Simulation summary

Calculations on Si11C (space group P3m1) with MACE-MPA-0 (machine-learned potential) yield a V/N of 18.9 Å^3/atom.

With MACE-MPA-0 (machine-learned potential), we obtain for HfTi$_2$Re (space group Immm, No. 71) a V/N of 17.3 Å^3/atom.

With r2SCAN, we obtain for Ba$_3$Lu$_4$O$_9$ (space group R32, No. 155) (biaxial ε$_∥$ = -1%, (0001) plane) a V/N of 15.9 Å^3/atom. In the lab, unstrained Ba3Lu4O9 (R3) shows a volume of 16.24 Å³/atom (diffraction).

Calculations on RbScGeCl6 (space group P312) (-1.5% biaxial strain in the (10-10) plane) with r2SCAN+rVV10 yield a V/N of 30.0 Å^3/atom.

Calculations on Cu4Zn2Si2Se5S3 (space group P1) with PET-OMAD-S (machine-learned potential) yield a V/N of 19.5 Å^3/atom.

Calculations on nickel monogermanide (space group P6$_3$/mmc, No. 194) with BEEF-vdW yield a V/N of 14.5 Å^3/atom. As measured, NiGe (Pnma) has a volume of 13.40 Å³/atom (diffraction).

With PBEsol, we obtain for Au$_4$CuSi (space group P4/mmm, No. 123) a V/N of 17.3 Å^3/atom.

With vdW-DF3-opt2, we obtain for Sr$_4$MgZnAl$_2$In$_4$ (space group P1, No. 1) a V/N of 27.4 Å^3/atom.

With r2SCAN, we obtain for V$_3$WAl$_2$C$_2$ (space group P3m1, No. 156) a V/N of 12.2 Å^3/atom.

With MACE-MPA-0+D3(BJ) (machine-learned potential), we obtain for Sr2Al2Si2PN5 (space group P1) a V/N of 13.7 Å^3/atom.

Calculations on Pt$_5$Al (space group P4/mmm, No. 123) with LAK yield a V/N of 15.6 Å^3/atom.

Calculations on ordered Ga$_{0.5}$Al$_{0.5}$Sb (space group R3m, No. 160) (biaxial ε$_∥$ = -1.2%, (0001) plane) with WC yield a V/N of 28.3 Å^3/atom.

Calculations on Li2CdSiSe4 (space group I-4) with r2SCAN yield a V/N of 24.3 Å^3/atom.

With MS2, we obtain for HfTiN (space group P3m1) a V/N of 13.9 Å^3/atom.

With HSE03, we obtain for Sn$_2$GePb$_5$ (space group Cmm2, No. 35) (biaxial ε$_∥$ = +3%, (001) plane) a V/N of 38.7 Å^3/atom.

With BEEF-vdW, we obtain for ordered Ga$_{0.4}$Al$_{0.6}$As (space group C2, No. 5) a V/N of 23.9 Å^3/atom.